DFT results

## monoclinic ThCN in C2/m, +2% (100) biaxial strain, out-of-plane dimension fixed
DFT-r2SCAN results
remark: without LO-TO splitting
highest Γ-point phonon frequency: 1881 cm-1

## trigonal SnSi5 in P3m1
DFT-r2SCAN results
softest optical mode frequency at q = 0 (negative if unstable): 71.86 cm-1

## wurtzite zinc telluride in P6_3mc, at 6 GPa
revPBE results
calculated Eg: 1.79 eV
measured: ZnTe (P63mc): band gap 2.3 eV (nanostructure, micro-photoluminescence of single nanowires at room temperature)

## monoclinic chromium difluoride (CrF2) in P2_1/c, +2.4% equibiaxial strain in (100)
PBE+D3(BJ) results
largest on-site spin moment: 3.079 Bohr magnetons
ΔE vs. the undeformed cell: 4.264 meV/atom
average in-plane stress (tensile positive): 2.305 GPa
measured: unstrained CrF2 (P21/c): ordered moment 3.96 μB (for Cr, 4.2 K)

## WMoS2Te2 in P-6m2
DFT (LDA) results
cell volume per atom: 20.4 A^3/atom

## In2PAs in Pmn21, -0.5% uniaxial strain along [100]
r²SCAN+rVV10 results
calculated Eg: 0.29 eV

## antifluorite dipotassium telluride
MACE-MPA-0 (machine-learned potential) results
cell volume per atom: 46.4 A^3/atom
measured: volume 45.15 Å³/atom (diffraction)

## zincblende gallium(III) arsenide, -3% equibiaxial strain in (001)
DFT-PBEsol results
density: 5.484 g cm⁻³
average nearest-neighbor distance ⟨dNN⟩: 2.425 Å
minimum distance from As to its nearest neighbors: 2.425 Å
distance from As to its farthest first-shell neighbor: 2.425 Å
perpendicular strain ε⊥ along the (001) normal: 2.658 %
measured: unstrained GaAs (zincblende, F-43m): density 5.32 g/cm³ (300 K)

## rhombohedral cobalt(III) fluoride (CoF3) in R-3c
DFT-PBE results
formation energy from the elements: -1.70 eV/atom
measured: formation enthalpy -187 kcal/mol (single crystal, 298 K)

## monoclinic Mo5CrN6 in C2/m
SevenNet-0 (machine-learned potential) results
bulk modulus B: 328 GPa

## SnWO5 in I4mm
DFT-r2SCAN results
cell volume per atom: 18.6 A^3/atom

## orthorhombic TiTa2Si6 in C222, -2% uniaxial deformation along [010]
DFT-PBE results
cell volume per atom: 14.3 A^3/atom

## hexagonal AuScO2 in P6_3/mmc, +3% (0001) biaxial strain, out-of-plane dimension fixed
DFT-PBEsol results
distance from O to its farthest first-shell neighbor: 2.147 Å

## orthorhombic Ru3Cu2NiAl6 in Cmmm, -2.4% uniaxial deformation along [010]
DFT-r2SCAN results
density of states N(E) averaged over approximately EF ± 0.4 eV: 0.275 states/eV per atom
ΔE vs. the undeformed cell: 7.278 meV/atom
longitudinal stress in uniaxial tension (+) or compression (−): -7.450 GPa

## tetragonal KLiTe in P4/nmm, -1.5% equibiaxial strain in (001)
r²SCAN+D3(BJ) results
electron effective mass m*: 0.27 m0

## monoclinic HfZrN2O in Cm
DFT-r2SCAN results
remark: doubtful
electron effective mass m*: 1.89 m0

## rhombohedral GeSi9 in R3m, +3% equibiaxial strain in (0001)
GFN1-xTB (tight binding) results
cell volume per atom: 23.2 A^3/atom

## Fe3NiO in Pm-3m
DFT-r2SCAN results
N(EF): 0.773 states/eV per atom
near-EF spin polarization: -80.34 %
largest on-site spin moment: 2.572 Bohr magnetons

## β-trimagnesium diarsenide
DFT-PBEsol results
density: 3.522 g cm⁻³
average nearest-neighbor distance ⟨dNN⟩: 2.665 Å
a-axis lattice constant: 4.260 Å
length of lattice vector c: 6.682 Å
mean distance d_avg of the 7 nearest atoms from the As site: 2.753 Å
measured: a = 4.264, c = 6.738 Å (La2O3 type); Mg3As2 (phase not stated): density 3.15 g/cm³ (298 K)

## orthorhombic NaCrV2O6 in Cmm2
DFT-r2SCAN results
largest on-site spin moment: 3.040 Bohr magnetons

## monoclinic CoNi3GeSi3 in Pm
PET-OMat-S (machine-learned potential) results
bulk modulus B: 163 GPa

## TlNaBa2I6 in P4/mmm, on the lattice of TlNaPb2I6
HSE06@PBE results
calculated smallest valence-to-conduction band gap at the same k-point: 2.167 eV

## Ga4Al2N3As3 in P3m1, -1% biaxial strain in the (0001) plane
DFT-PBEsol results
cell volume per atom: 16.1 A^3/atom

## rhombohedral Sb5Sn in R32
DFT (LDA) results
softest optical mode frequency at q = 0 (negative if unstable): -31.30 cm-1